Calculated properties

- A15 niobium stannide in Pm-3n, No. 223, (001) biaxial strain, ε = +1.5%: GGA-PBEsol density of states within about 0.2 eV of the Fermi energy 1.281 states/eV per atom, avg. in-plane stress (+ = tension) 3.489 GPa
- B11 TiAg: GGA-PBE (remark: doubtful) density of states within about 0.2 eV of the Fermi energy 0.508 states/eV per atom, Fermi velocity averaged over the Fermi surface 3.575 10⁵ m/s
- bcc elemental tantalum: LAK density of states within about 0.2 eV of the Fermi energy 1.245 states/eV per atom, Fermi velocity averaged over the Fermi surface 5.862 10⁵ m/s
- L12 LaPd3 in Pm-3m, No. 221, under biaxial strain of -3.6% in the (001) plane, other dimensions fixed: GGA-PBE (remark: doubtful) density of states within about 0.2 eV of the Fermi energy 0.235 states/eV per atom
- LiMgRhSn in F-43m, No. 216: LDA (VWN) density of states within about 0.2 eV of the Fermi energy 0.412 states/eV per atom, Fermi velocity averaged over the Fermi surface 7.771 10⁵ m/s
- TaVC2 in P-6m2, No. 187, lattice fixed to that of TaNbC2: DFT-LDA density of states within about 0.2 eV of the Fermi energy 1.079 states/eV per atom, Fermi velocity averaged over the Fermi surface 2.524 10⁵ m/s, largest atomic spin magnetic moment 0.000 μ_B
- hcp metallic lithium in P63/mmc, No. 194: r²SCAN density of states within about 0.2 eV of the Fermi energy 0.456 states/eV per atom, Fermi velocity averaged over the Fermi surface 8.440 10⁵ m/s, direction-averaged Drude plasma frequency 6.776 eV, intraband plasma energy for polarisation parallel to the basal plane 6.771 eV, intraband plasma energy for polarisation parallel to the c axis 6.787 eV, ρ × λ (directional average) 9.791 10⁻¹⁶ Ω m²; vs measured: Li (Im-3m): plasma energy 6.4 eV (by fitting optical data), plasma energy 6.4 eV (Drude fit to optical data)
- hcp scandium: DFT-LDA density of states within about 0.2 eV of the Fermi energy 1.923 states/eV per atom, Fermi velocity averaged over the Fermi surface 2.490 10⁵ m/s, direction-averaged Drude plasma frequency 3.976 eV, intraband plasma energy for polarisation parallel to the basal plane 3.254 eV, intraband plasma energy for polarisation parallel to the c axis 5.122 eV, ρ × λ (directional average) 8.613 10⁻¹⁶ Ω m²
- rock-salt TaC in Fm-3m, +3.6% uniaxial strain along [001]: GGA-PBE density of states within about 0.2 eV of the Fermi energy 0.331 states/eV per atom, Fermi velocity averaged over the Fermi surface 9.222 10⁵ m/s, direction-averaged Drude plasma frequency 8.005 eV, intraband plasma energy for polarisation parallel to the basal plane 8.092 eV, intraband plasma energy for polarisation parallel to the c axis 7.828 eV, ρ × λ (directional average) 7.205 10⁻¹⁶ Ω m²; vs measured: unstrained TaC (Fm-3m): plasma energy 7.9 eV (fit to optical phase data)
- NbMo5Pt2 in P-4m2: GGA-PBEsol density of states within about 0.2 eV of the Fermi energy 1.081 states/eV per atom, G_Hill 95.78 GPa, Hill Young's modulus EH 257.5 GPa, elastic modulus C11 511.6 GPa, elastic modulus C12 165.3 GPa, elastic modulus C13 160.4 GPa
- Hf2TiN3 in P-3m1, No. 164, lattice fixed to that of Hf2TiC3: vdW-DF-cx density of states within about 0.2 eV of the Fermi energy 0.374 states/eV per atom
- Ba in Im-3m: GGA-PBE density of states within about 0.2 eV of the Fermi energy 1.268 states/eV per atom, Fermi velocity averaged over the Fermi surface 3.726 10⁵ m/s, G_Hill 5.72 GPa, Hill Young's modulus EH 14.12 GPa, elastic modulus C11 11.85 GPa, elastic modulus C12 7.30 GPa; vs measured: shear modulus 4.9 GPa (bcc), Young's modulus 12.8 GPa (A2, 298 K), C11 12.6 GPa (single crystal), C12 8 GPa (single crystal)
- L12 ZrIr3: optB88-vdW density of states within about 0.2 eV of the Fermi energy 0.740 states/eV per atom, Fermi velocity averaged over the Fermi surface 5.012 10⁵ m/s
- Zn3Ga2 in R-3m, No. 166: GGA-PBEsol density of states within about 0.2 eV of the Fermi energy 0.355 states/eV per atom, elastic modulus C11 99.37 GPa, elastic modulus C12 62.27 GPa, elastic modulus C13 50.16 GPa, elastic modulus C33 70.25 GPa, elastic modulus C44 8.06 GPa
- hexagonal molybdenum monophosphide, pressure: 16 GPa: GGA-PBE density of states within about 0.2 eV of the Fermi energy 0.353 states/eV per atom, Fermi velocity averaged over the Fermi surface 6.720 10⁵ m/s, direction-averaged Drude plasma frequency 5.764 eV, intraband plasma energy for polarisation parallel to the basal plane 5.437 eV, intraband plasma energy for polarisation parallel to the c axis 6.367 eV, ρ × λ (directional average) 10.79 10⁻¹⁶ Ω m²
- hexagonal close-packed osmium, (0001) biaxial strain, ε = -1.6%: PBEsol+SOC density of states within about 0.2 eV of the Fermi energy 0.594 states/eV per atom, Fermi velocity averaged over the Fermi surface 7.843 10⁵ m/s
- Hf2Pd in I4/mmm, +1% biaxial strain in the (001) plane: PBE+SOC density of states within about 0.2 eV of the Fermi energy 0.573 states/eV per atom, Fermi velocity averaged over the Fermi surface 4.920 10⁵ m/s
- hexagonal ReB2 in P63/mmc, at 4 GPa: r²SCAN density of states within about 0.2 eV of the Fermi energy 0.195 states/eV per atom
- bct indium metal, under uniaxial strain of +2.4% in the [100] direction: GGA-PBEsol density of states within about 0.2 eV of the Fermi energy 0.444 states/eV per atom, Fermi velocity averaged over the Fermi surface 15.00 10⁵ m/s, direction-averaged Drude plasma frequency 10.75 eV, ρ × λ (directional average) 6.885 10⁻¹⁶ Ω m²; vs measured: unstrained In (I4/mmm): plasma energy 10.9 eV (unrestricted Drude plus two-Lorentz fit)
- Al3N2P in P3m1, No. 156, lattice fixed to that of Ga3N2P: GGA-PBEsol density of states within about 0.2 eV of the Fermi energy 0.103 states/eV per atom, ρ × λ (directional average) 54.64 10⁻¹⁶ Ω m², ρλ figure of merit for basal-plane transport 45.96 10⁻¹⁶ Ω m²
- B1 cadmium monoxide, pressure: 6 GPa: GGA-PBEsol density of states within about 0.2 eV of the Fermi energy 0.038 states/eV per atom
- LaCo2B2 in I4/mmm, No. 139: GGA-PBE density of states within about 0.2 eV of the Fermi energy 0.430 states/eV per atom
- Ti2CS MAX phase: RPBE density of states within about 0.2 eV of the Fermi energy 0.274 states/eV per atom
- Au in Fm-3m: GGA-PBEsol density of states within about 0.2 eV of the Fermi energy 0.284 states/eV per atom, Fermi velocity averaged over the Fermi surface 13.35 10⁵ m/s, G_Hill 23.78 GPa, Hill Young's modulus EH 68.26 GPa, elastic modulus C11 193.7 GPa, elastic modulus C12 167.3 GPa; vs measured: shear modulus 28 GPa (hard), Young's modulus 80 GPa (fcc, 293 K), C11 186 GPa (fcc, single crystal, 298 K), C12 157 GPa (fcc, single crystal, 298 K)
- hcp elemental magnesium: DFT-LDA density of states within about 0.2 eV of the Fermi energy 0.409 states/eV per atom, Fermi velocity averaged over the Fermi surface 9.655 10⁵ m/s
- bcc vanadium metal, (001) biaxial strain, ε = +1%: GGA-PBE density of states within about 0.2 eV of the Fermi energy 1.818 states/eV per atom, Fermi velocity averaged over the Fermi surface 3.835 10⁵ m/s, direction-averaged Drude plasma frequency 7.969 eV, intraband plasma energy for polarisation parallel to the basal plane 7.916 eV, intraband plasma energy for polarisation parallel to the c axis 8.074 eV, ρ × λ (directional average) 3.541 10⁻¹⁶ Ω m²; vs measured: unstrained V (Im-3m): plasma energy 5.29 eV (from infrared Drude fit, optical), plasma energy 5.2 eV, plasma energy 5.16 eV (Drude fit by eye to infrared optical constants)
- CaIn2 in P63/mmc, No. 194: GGA-PBEsol density of states within about 0.2 eV of the Fermi energy 0.169 states/eV per atom, direction-averaged Drude plasma frequency 2.482 eV, intraband plasma energy for polarisation parallel to the basal plane 2.768 eV, intraband plasma energy for polarisation parallel to the c axis 1.774 eV, ρ × λ (directional average) 51.96 10⁻¹⁶ Ω m², ρλ figure of merit for basal-plane transport 42.51 10⁻¹⁶ Ω m²
- CuRu3 in P4/mmm, No. 123, lattice fixed to that of CuAl3: DFT-LDA density of states within about 0.2 eV of the Fermi energy 1.468 states/eV per atom, Fermi velocity averaged over the Fermi surface 3.373 10⁵ m/s
- rock-salt ZrN in Fm-3m, at 5 GPa: DFT-LDA density of states within about 0.2 eV of the Fermi energy 0.318 states/eV per atom, Fermi velocity averaged over the Fermi surface 10.57 10⁵ m/s
- tungsten aluminium boride MAB phase: TPSS density of states within about 0.2 eV of the Fermi energy 0.202 states/eV per atom
- B2 RuAl in Pm-3m, -0.75% biaxial strain in the (111) plane: GGA-PBEsol density of states within about 0.2 eV of the Fermi energy 0.767 states/eV per atom, Fermi velocity averaged over the Fermi surface 5.726 10⁵ m/s, direction-averaged Drude plasma frequency 7.982 eV, intraband plasma energy for polarisation parallel to the basal plane 8.020 eV, intraband plasma energy for polarisation parallel to the c axis 7.905 eV, ρ × λ (directional average) 5.465 10⁻¹⁶ Ω m²
- L12 Ni3Ge in Pm-3m: GGA-PBE (remark: doubtful) density of states within about 0.2 eV of the Fermi energy 0.499 states/eV per atom